Computed values

Calculations on monoclinic Al3Li3K6Sb2As4 [C2/c] with r²SCAN+rVV10 yield a density of 3.10 g/cm³, an energy above competing phases of 8 meV/atom and a cohesive energy of 2.94 eV/atom.
With r2SCAN meta-GGA, we obtain for a neutral Hf vacancy in Sc18Hf4Zn41 [P1] (Hf-rich) a defect formation energy of 0.4 eV.
With the study of a defect (r²SCAN+rVV10, against HSE06's band edges, with one trapped carrier's self-interaction removed), we obtain for a S atom occupying a Cl lattice site (S_Cl) in trigonal Si2AsPCl2 [P3] a defect's formation energy in mid-gap, under the growth that favours it of 1.18 eV.
Calculations on monoclinic FeNi23Zn6O30 [Cm] with r²SCAN+U yield a volume of 9 Å³/atom.
Calculations on a trigonal TiZn3Ge2O9(0001) slab [P-3] with band alignment in G0W0 (on r²SCAN's bands) (remark: from the mean of two faces 0.4 eV apart) yield an ionisation energy by G0W0 of 7.97 eV and an electron affinity by G0W0 at the most stable face of 3.05 eV.
Calculations on rhombohedral WBSeS2 [R3m] (start: r²SCAN) with G0W0 from r²SCAN yield a least direct gap by G0W0 from r2SCAN of 2.24 eV and an excess of the least direct gap over the band gap by G0W0 from r2SCAN of 0.84 eV.
Calculations on trigonal CdLaAsSe [P3m1] with DD-r²SCANH with spin-orbit coupling yield an excess of the least direct gap over the band gap by DD-r2SCANH of 0.19 eV.
Calculations on monoclinic ZnMg2Te3O12 [C2/m] (pH: 7) with a Pourbaix diagram (r²SCAN, with tabulated energies of ions and oxides) yield a driving force to decompose in water at pH 7 and 1.23 V of 0.09 eV per atom, a share of its atoms other than O and H that dissolve or leave as gas at pH 7 and 1.23 V of 78 % and a volume of the solids with oxygen that it turns into at pH 7 and 1.23 V, over its own of 0.2.